Calculated properties

r2SCAN predicts that ordered Cs0.875Rb0.125 in #225 has a cell volume per atom of 119.7 Å³/atom.
r2SCAN predicts that NaSrCu2ScTiS6 in P21 has a cell volume per atom of 19.1 Å³/atom.
r2SCAN predicts that Ta3Nb4C7 in P63/m has a cell volume per atom of 11.2 Å³/atom.
r2SCAN+rVV10 gives Zn2Ti3Se2S6 in #96 a cell volume per atom of 20.5 Å³/atom.
r2SCAN predicts that RbPtCu5AlAs2 in #156 has a cell volume per atom of 17.8 Å³/atom.
r2SCAN+rVV10 gives MgSnSe2 in #62 a cell volume per atom of 27.0 Å³/atom.
r2SCAN gives LaPd3Be2 in #191 a cell volume per atom of 15.6 Å³/atom.
r2SCAN gives LuRhAl in #62 a cell volume per atom of 18.2 Å³/atom.
r2SCANh predicts that In8Ga24BiP31 in #8 has a cell volume per atom of 21.7 Å³/atom.
r2SCAN predicts that K4PtO5 in #5 has a cell volume per atom of 17.5 Å³/atom.
r2SCAN predicts that AgInGeS4 in #82 has a cell volume per atom of 23.7 Å³/atom.
r2SCAN predicts that Ge7As5 in #12 has a cell volume per atom of 31.1 Å³/atom.
In the lab, CuTe (Pmmn) shows a volume of 22.45 Å³/atom (diffraction). r2SCAN+rVV10 predicts that copper monotelluride (CuTe) in #156 has a cell volume per atom of 23.3 Å³/atom.
r2SCAN+rVV10 predicts that Zn3BeTe4 in #63 has a cell volume per atom of 27.9 Å³/atom.
r2SCAN gives NiRuP6 in #12 a cell volume per atom of 15.5 Å³/atom.
r2SCAN gives LiMg4RhF12 in #18 a cell volume per atom of 10.9 Å³/atom.